DFT results

PET-OMAD-S (machine-learned potential) gives Ba4Zn (I4/mmm) (remark: without LO-TO splitting) a maximum zone-center phonon frequency (no LO-TO splitting) of 98 1/cm.
MACE-MPA-0 (machine-learned potential) gives Sr2Ga3Al4Si (P-4m2) (remark: without LO-TO splitting) a maximum zone-center phonon frequency (no LO-TO splitting) of 283 1/cm.
DFT (LDA) gives ordered Ge0.5Sn2.5C (P3m1, No. 156) (remark: without LO-TO splitting) a maximum zone-center phonon frequency (no LO-TO splitting) of 608 1/cm.
DFT-r2SCAN predicts that Au4Rb4SSe2Te (Imm2, No. 44) (remark: without LO-TO splitting) has a maximum zone-center phonon frequency (no LO-TO splitting) of 321 1/cm.
revPBE0 gives ordered Rb0.5K0.5Cl (Fm-3m, No. 225) (remark: without LO-TO splitting) a maximum zone-center phonon frequency (no LO-TO splitting) of 116 1/cm.
DFT-r2SCAN gives MgO3Pd (R-3, No. 148) (remark: without LO-TO splitting) a maximum zone-center phonon frequency (no LO-TO splitting) of 659 1/cm.
MACE-MPA-0 (machine-learned potential) gives NiRhSc2 (P4/mmm, No. 123) (using the Sc2RhPd cell parameters) (remark: without LO-TO splitting) a maximum zone-center phonon frequency (no LO-TO splitting) of 226 1/cm.
DFT-PBEsol predicts that InO12Y7 (Pm, No. 6) (remark: without LO-TO splitting) has a maximum zone-center phonon frequency (no LO-TO splitting) of 589 1/cm.
PET-OMAD-S (machine-learned potential) gives ordered Cs1.5K0.5S (P-4m2, No. 115) (remark: without LO-TO splitting) a maximum zone-center phonon frequency (no LO-TO splitting) of 174 1/cm.
DFT (LDA) predicts that SeZn (remark: without LO-TO splitting) has a maximum zone-center phonon frequency (no LO-TO splitting) of 219 1/cm. Experiment gives it a highest zone-centre phonon of 207 cm⁻¹ (zincblende, Raman scattering).
DFT-HSE06 predicts that In2SY2 (R-3m, No. 166) (+2% equibiaxial strain in (0001)) (remark: without LO-TO splitting) has a maximum zone-center phonon frequency (no LO-TO splitting) of 319 1/cm.
PET-OMAD-S (machine-learned potential) predicts that GaAl2SbAs2 (Imm2) (remark: without LO-TO splitting) has a maximum zone-center phonon frequency (no LO-TO splitting) of 343 1/cm.
DFT-PBEsol gives NiRu2W (I4/mmm, No. 139) (remark: without LO-TO splitting) a maximum zone-center phonon frequency (no LO-TO splitting) of 216 1/cm.
DFT-r2SCAN gives BaO3Pd (P6_3mc, No. 186) (+1.2% uniaxial deformation along [11-20]) (remark: without LO-TO splitting) a maximum zone-center phonon frequency (no LO-TO splitting) of 604 1/cm.
DFT-r2SCAN predicts that L11 PdPt (remark: without LO-TO splitting) has a maximum zone-center phonon frequency (no LO-TO splitting) of 213 1/cm.
DFT-PBEsol predicts that As2Ga2In3P3 (Imm2, No. 44) (+1% equibiaxial strain in (001)) (remark: without LO-TO splitting) has a maximum zone-center phonon frequency (no LO-TO splitting) of 332 1/cm.
DFT-r2SCAN gives CdHgSe3Zn (Cc, No. 9) (+2% uniaxial deformation along [010]) (remark: without LO-TO splitting) a maximum zone-center phonon frequency (no LO-TO splitting) of 204 1/cm.
DFT-PBEsol predicts that La6MoO12 (R-3, No. 148) (remark: without LO-TO splitting) has a maximum zone-center phonon frequency (no LO-TO splitting) of 710 1/cm.
DFT-r2SCAN gives AgAuCu4 (F-43m, No. 216) (remark: without LO-TO splitting) a maximum zone-center phonon frequency (no LO-TO splitting) of 331 1/cm.
optB88-vdW predicts that CuGaIrPd (F-43m, No. 216) (pressurized to 10 GPa) (remark: without LO-TO splitting) has a maximum zone-center phonon frequency (no LO-TO splitting) of 229 1/cm.
DFT-r2SCAN predicts that MgAgSe2O6 (C2/m) (remark: without LO-TO splitting) has a maximum zone-center phonon frequency (no LO-TO splitting) of 920 1/cm.
DFT-PBEsol predicts that BaBe2Sb2 (I4/mmm) (remark: without LO-TO splitting) has a maximum zone-center phonon frequency (no LO-TO splitting) of 450 1/cm.
DFT-PBEsol predicts that Ga2In2PSb3 (R3m, No. 160) (remark: without LO-TO splitting) has a maximum zone-center phonon frequency (no LO-TO splitting) of 328 1/cm.
DFT (LDA) gives As4Cd2GeSn (I-4, No. 82) (remark: without LO-TO splitting) a maximum zone-center phonon frequency (no LO-TO splitting) of 254 1/cm.